Calculated properties

At the hybrid DFT (HSE06) level, SnI2 [C2/m] shows a calculated least direct gap of 2.39 eV. Experiment gives SnI2 (layered 2H-PbI2 type (1T) monolayer, P-3m1) a band gap of 2.94 eV (monolayer, film, scanning tunnelling spectroscopy). At the HSE06+D3 level, Li₂PtBr₆ [P3̄1m, #162] shows a calculated least direct gap of 2.81 eV, a density of 5.23 g/cm³ and an energy above competing phases of -44 meV/atom. According to hybrid DFT (HSE06), Na₂PtAs₂ [P2₁/c, #14] has a calculated least direct gap of 1.19 eV. At the hybrid DFT (HSE06) level, K₂O (potassium oxide) [Fd3̄m, #227] shows a calculated least direct gap of 1.03 eV, a density of 1.66 g/cm³ and an energy above competing phases of 91 meV/atom. Experiment gives K2O (cubic, Fm-3m) a density of 2.32 g/cm³ (298 K). According to hybrid DFT (HSE06), CsCu₃Te₂ [C2/m, #12] has a calculated least direct gap of 1.06 eV. At the r²SCAN+rVV10 level, LiF·2H2O [C2] shows a calculated least direct gap of 6.23 eV. According to r²SCAN+rVV10, MoOCl₄ (molybdenum oxytetrachloride) [P1̄, #2] has a calculated least direct gap of 1.57 eV. According to hybrid DFT (HSE06), YAs2P3 [P21/m] has a calculated least direct gap of 1.02 eV.